First-principles data

Ba3As2N (space group P-62m, No. 189); PBEsol (remark: without LO-TO splitting); ω_max(Γ): 583 1/cm
MgMnNb6 (space group Pm-3, No. 200), uniaxial strain ε = -1.6% along [111]; r2SCAN+SOC; energy relative to the unstrained structure: 0.999 meV/atom; axial stress under uniaxial loading (tensile positive): -1.138 GPa
NbPt5Pd2 (space group I4/mmm); PET-OMAD-S (machine-learned potential); formation enthalpy: -0.41 eV/atom
NbLi2F6 (space group P312, No. 149); LDA (remark: doubtful: it includes the strain energy of another functional's geometry); formation enthalpy: -3.13 eV/atom
MnAg2BaO4 (space group I222, No. 23); MS1 (remark: doubtful: it includes the strain energy of another functional's geometry); formation enthalpy: -1.37 eV/atom
Mo2CrC2 (space group R-3m, No. 166), with the lattice vectors of VMo2C2; HISS; total magnetic moment per atom: 0.36 μB per atom
rocksalt indium monotelluride, uniaxial strain ε = -2% along [110]; r2SCAN+D3(BJ); density of states within about 0.2 eV of the Fermi energy: 0.454 states/eV per atom; mean carrier speed at the Fermi energy: 9.912 10⁵ m/s; energy relative to the unstrained structure: 2.221 meV/atom; axial stress under uniaxial loading (tensile positive): -1.077 GPa
silver thiophosphate (Ag3PS4) (space group Pmn2_1, No. 31); LDA; calculated direct band gap: 0.948 eV [measured: band gap = 2.43 eV (powder, diffuse reflectance)]
MnCr3Se8 (space group R-3m, No. 166); vdW-DF2; total magnetic moment per atom: 0.81 μB per atom
Pd3Cr (space group I4/mmm, No. 139), under biaxial strain of -1.6% in the (001) plane; WC; density of states within about 0.2 eV of the Fermi energy: 1.278 states/eV per atom; spin polarisation of the electronic states near the Fermi level: 54.89 %; highest spin moment of any atom: 2.618 Bohr magnetons
Bi5Ir5Ta4 (space group I-4, No. 82), with the lattice vectors of Ta4Ir5Sb5; r2SCAN; CBM effective mass: 0.68 m_e
Hg2SeTe (space group C2); Stillinger-Weber (force field); E − E(I-42m ordering): -0.167 meV/atom
Mn2B3 (space group Cmcm, No. 63), AFM stacking of FM (001) layers; HSE12s; calculated band gap: 0.00 eV
YGeNO2 (space group Imma); HSE06; CBM effective mass: 0.69 m_e
Sn2HfS4Se2 (space group P-3m1, No. 164); HSE06+D3(BJ); strong-absorption onset (α = 10 μm⁻¹): 2.761 eV; reflectance at 589 nm: 26.67 %; optical constant n at 589 nm: 3.135; optical constant k at λ = 589 nm: 0.048; optical constant n at 193 nm: 2.719; optical constant k at λ = 193 nm: 1.986
Zn2SnCdTe4 (space group Fmm2, No. 42); PBEsol; E − E(I-4 ordering): 13.37 meV/atom
strontium orthogermanate (Sr2GeO4) (space group P2_1/c, No. 14); PBEsol (remark: doubtful); hole effective mass (harmonic mean over directions): 5.021 m_e
Ni4Fe3Mo2 (space group C2/m, No. 12); r2SCAN (remark: doubtful); total magnetic moment per atom: 0.76 μB per atom
Pb5CdS2Se4 (space group P1, No. 1); PET-MAD-S 1.6 (machine-learned potential); compression modulus: 41 GPa
CoMnS3 (space group P21/m); PBEsol+SOC; density of states within about 0.2 eV of the Fermi energy: 0.459 states/eV per atom; highest spin moment of any atom: 2.238 Bohr magnetons; maximum absolute site-resolved orbital moment m_orb: 0.004 Bohr magnetons
MgHF (space group P4/nmm, No. 129); PBEsol+D3; calculated band gap: 1.19 eV
HfCu2MgTe4 (space group I-42m, No. 121); LDA; calculated direct band gap: 0.870 eV
NbHf3CN2 (space group Imm2, No. 44), uniaxial strain ε = +1% along [001]; SOGGA11; cell volume per atom: 13.4 Å³ per atom
Ba2HfO4 (space group I4/mmm), -0.5% biaxial strain in the (110) plane; rVV10; calculated band gap: 3.30 eV
HfY3O (space group Pm-3m, No. 221); SevenNet-l3i5 (machine-learned potential); lowest q = 0 optical phonon frequency ν_opt (minus sign if imaginary): 80.04 1/cm
Ga6Ba4O12S (space group I-43m, No. 217), with the lattice vectors of Sr4Ga6O12S; DD-r2SCANH; strong-absorption onset (α = 10 μm⁻¹): 6.483 eV; reflectance at 589 nm: 6.497 %; optical constant n at 589 nm: 1.684; optical constant k at λ = 589 nm: 0.000; optical constant n at 193 nm: 2.090; optical constant k at λ = 193 nm: 0.121
AlTaNi2 (space group P4/mmm); PBEsol; Debye temperature from elastic wave velocities: 404.0 K [measured: AlTaNi2 (Heusler, Fm-3m): Debye temperature = 299 K]
SrHfSn2O6 (space group F-43m); TASK (remark: doubtful); hole effective mass (harmonic mean over directions): 1.057 m_e
AlInLi2SSe3 (space group P1, No. 1); PBE0; calculated band gap: 4.03 eV
In3P2As (space group I-4m2, No. 119); GFN1-xTB (tight binding); total energy with respect to the P-4m2 configuration with 44% unlike-atom pairs: 0.847 meV/atom
Mg6S3Se2Te (space group R3m, No. 160); r2SCAN; cell volume per atom: 25.4 Å³ per atom
MnHgNa2Cl6 (space group R3, No. 146); vdW-DF-cx; highest spin moment of any atom: 4.525 Bohr magnetons